Q: What does MACE-MPA-0+D3(BJ) (machine-learned potential) give for triclinic Sc₂Si₄O₁₁ in P1̄?
A: The compression modulus is 76 GPa.

Q: What does r²SCAN give for Nb5B6 in Cmmm (-1% biaxial strain in the (001) plane)?
A: The lattice parameter a is 3.123 Å, the lattice parameter b is 22.56 Å, the c is 3.326 Å, the calculated density is 7.503 g/cc, the mean nearest-neighbor separation is 2.087 Å and the shortest Nb–neighbor distance in the first coordination shell is 2.365 Å.

Q: What does optPBE-vdW give for NiAgSn2 in P21/m?
A: The density of electronic states g(E) within roughly 0.2 eV on either side of the Fermi level is 0.377 states/eV per atom.

Q: What does PET-OMAD-S (machine-learned potential) give for KNaZnCdSbAs in P3m1?
A: The compression modulus is 29 GPa.

Q: What does PBE0 give for SnPt3S8 in C2/m?
A: The calculated band-gap energy is 2.12 eV.

Q: What does HSE06 give for scheelite-type CaMoO4 in I41/a?
A: The atomic volume is 13.2 Å^3/atom.
In experiments on it, the volume is 12.99 Å³/atom (298 K, diffraction).

Q: What does GGA-PBEsol give for orthorhombic HfZrCuAuSn₄ in Pmm2?
A: The atomic volume is 20.1 Å^3/atom.

Task: estimate the rev-vdW-DF2 result for rhombohedral CB₄Cl₆O in R3m (at 1.5 GPa).
Answer: conduction-band effective mass 2.82 m0